Calculated properties

Crystal & Symmetry & Case & Theory & Result & observed \\
\hline
Ge4RuP4 & P1 & -3% biaxial strain in the (001) plane & HSE06 & longest P–X distance (X = first-shell neighbor) 2.372 angstrom; strain perpendicular to the (001) plane 2.045 % & - \\
3R-MoS2 & R3m, no. 160 & pressurized to 2 GPa & vdW-DF-cx & average volume per atom 16.9 Å³/atom & MoS2 (R3m) at ambient pressure: volume 17.73 Å³/atom (diffraction) \\
AgAuIn2 & P4/mmm & at 10 GPa & GGA-PBEsol & average volume per atom 18.2 Å³/atom & - \\
Cs2BeO2 & I4/mmm, no. 139 & - & PBEsol+D3(BJ) & average volume per atom 22.7 Å³/atom & - \\
Ca2AuO2Br & R-3m, no. 166 & - & r²SCAN & a 3.797 angstrom; c 28.59 angstrom; density 5.429 g/cc; mean NN distance 2.278 angstrom; distance from oxygen to the closest atom in its first coordination shell 2.013 angstrom; longest O–X distance (X = first-shell neighbor) 2.259 angstrom & - \\
Zr2TiS2Se4 & C2/m, no. 12 & - & optPBE-vdW & ΔE_f -1.42 eV atom⁻¹ & - \\
Zr3TaC2N2 & R-3m, no. 166 & (0001) plane strained biaxially by +1.5% & GGA-PBEsol & average volume per atom 12.0 Å³/atom & - \\
ZrMoSe3Te & P3m1, no. 156 & (0001) plane strained biaxially by +0.5% & OFR2 & computed bandgap energy 0.00 eV & - \\
CaCu2Si & R-3m, no. 166 & - & BEEF-vdW & average volume per atom 18.4 Å³/atom & - \\
PbBrI & R-3m, no. 166 & (0001) plane strained biaxially by -2% & r2SCAN+D3(BJ) & lowest zone-center optical phonon frequency (negative if imaginary) 15.34 cm⁻¹ & - \\
LiZn2GaO4 & I-42m, no. 121 & - & PBEsol+SOC & hole conductivity effective mass (directional harmonic mean) 0.889 m₀ & - \\
Ga4N3P & Pm & - & PET-MAD-S 1.6+D3(BJ) (machine-learned potential) & average volume per atom 13.2 Å³/atom & - \\